Simulation summary

Task: estimate the PBEsol result for F6 Na1 P1 (Fm-3m) (+4.5% (001) biaxial strain).
Answer: volume 16 Å³/atom
As measured, unstrained F6 Na1 P1 (Fm-3m) has a volume of 13.79 Å³/atom (diffraction).

Task: estimate the PBEsol result for Mo2 Nb1 W1 (Fm-3m).
Answer: volume 16 Å³/atom

Task: estimate the RPBE result for fcc Al (-0.5% [110] uniaxial strain).
Answer: volume 17 Å³/atom
In the lab, unstrained Al (Fm-3m) shows a volume of 16.41 Å³/atom (diffraction).

Task: estimate the PBE result for Al1 In1 La6 N2 (Fm-3m).
Answer: volume 27 Å³/atom

Task: estimate the PET-OMat-S (machine-learned potential) result for Ag1 Ni1 (P-3m1).
Answer: volume 14 Å³/atom

Task: estimate the PET-MAD-S 1.6 (machine-learned potential) result for marcasite-type FeSe2 (Pnnm) (+2.4% (100) biaxial strain).
Answer: volume 17 Å³/atom
In experiments on unstrained FeSe2 (Pnnm), the volume is 16.58 Å³/atom (diffraction).

Q: What does PET-OMAD-S (machine-learned potential) give for N2 Si1 W1 (P3m1)?
A: The volume is 10 Å³/atom.

Q: What does PET-OMat-S (machine-learned potential) give for Sc2InN3 (I4/mmm) (+0.75% biaxial strain in the (001) plane)?
A: The volume is 12 Å³/atom.

Q: What does PBEsol+D3(BJ) give for K2 S1 (Fm-3m) (at 1.5 GPa)?
A: The volume is 29 Å³/atom.
Measurements on K2 S1 (Fm-3m) at ambient pressure find a volume of 33.65 Å³/atom (diffraction).

Task: estimate the PBEsol result for Ge1 N1 Na1 O1 (R3m).
Answer: volume 18 Å³/atom

Task: estimate the SevenNet-l3i5 (machine-learned potential) result for Cu1 Ir1 W2 (Pmm2).
Answer: volume 15 Å³/atom

Task: estimate the PBEsol result for zinc-blende InP (-0.5% (001) biaxial strain).
Answer: volume 25 Å³/atom
As measured, unstrained InP (F-43m) has a volume of 25.41 Å³/atom (diffraction).

Task: estimate the MACE-MPA-0 (machine-learned potential) result for Ge3 Si1 (P-4m2) (-3% (001) biaxial strain).
Answer: volume 22 Å³/atom

Q: What does PET-OMAD-S (machine-learned potential) give for Mo1 Ta1 (P4/nmm)?
A: The volume is 16 Å³/atom.

Q: What does PBE give for HfSiC2 (P-4m2)?
A: The volume is 13 Å³/atom.

Q: What does PBEsol give for CuAl4 (I4/mmm)?
A: The volume is 15 Å³/atom.

Q: What does rev-vdW-DF2 give for Mg2 S1 Te1 (P-4m2)?
A: The volume is 28 Å³/atom.

Task: estimate the r2SCAN result for zinc-blende CdTe (F-43m) (-2.4% (001) biaxial strain).
Answer: volume 34 Å³/atom
As measured, unstrained CdTe (F-43m) has a volume of 34.01 Å³/atom (diffraction).

Q: What does WC give for Au1 Ge1 Sc1 (P63mc)?
A: The volume is 18 Å³/atom.
In experiments on it, the volume is 18.34 Å³/atom (diffraction).

Q: What does PET-OMat-S (machine-learned potential) give for Al1 Ru2 Ti3 (P4/mmm)?
A: The volume is 15 Å³/atom.

Q: What does PBE give for C15 SrIr2?
A: The volume is 19 Å³/atom.

Task: estimate the PBE result for MoSi2-type TaNi2.
Answer: volume 13 Å³/atom
Experimentally, TaNi2 (I4/mmm) has a volume of 13.11 Å³/atom (diffraction).

Task: estimate the PBE result for Ca1 Ga2 (P63/mmc).
Answer: volume 22 Å³/atom

Task: estimate the PBEsol result for epsilon-HfH2 (I4/mmm) (+1.6% (001) biaxial strain).
Answer: volume 9 Å³/atom
Experimentally, unstrained HfH2 (I4/mmm) has a volume of 8.79 Å³/atom (diffraction).

Q: What does PBEsol give for Ta3Ni (Pm-3m)?
A: The volume is 16 Å³/atom.

Q: What does PBE give for wurtzite ZnO (at 4 GPa)?
A: The volume is 12 Å³/atom.
Experiment gives ZnO (P63mc) at ambient pressure a volume of 11.80 Å³/atom (diffraction).

Q: What does PET-OMAD-S (machine-learned potential) give for PbBrCl (P4/nmm)?
A: The volume is 29 Å³/atom.

Q: What does PBEsol give for Bi2 Ca1 N2 Sr5 (I4/mmm)?
A: The volume is 27 Å³/atom.

Task: estimate the PBEsol result for β-brass (CuZn) (Pm-3m).
Answer: volume 12 Å³/atom
Measurements on it find a volume of 12.77 Å³/atom (diffraction).

Task: estimate the r2SCAN result for C2 V1 W1 Zr1 (R3m).
Answer: volume 12 Å³/atom

Task: estimate the CHGNet 0.3.0 (machine-learned potential) result for body-centered cubic Li.
Answer: volume 20 Å³/atom
In the lab, it shows a volume of 21.05 Å³/atom (20 K, diffraction).

Q: What does PET-OMat-S (machine-learned potential) give for gahnite (ZnAl2O4)?
A: The volume is 10 Å³/atom.
In the lab, it shows a volume of 9.46 Å³/atom (diffraction).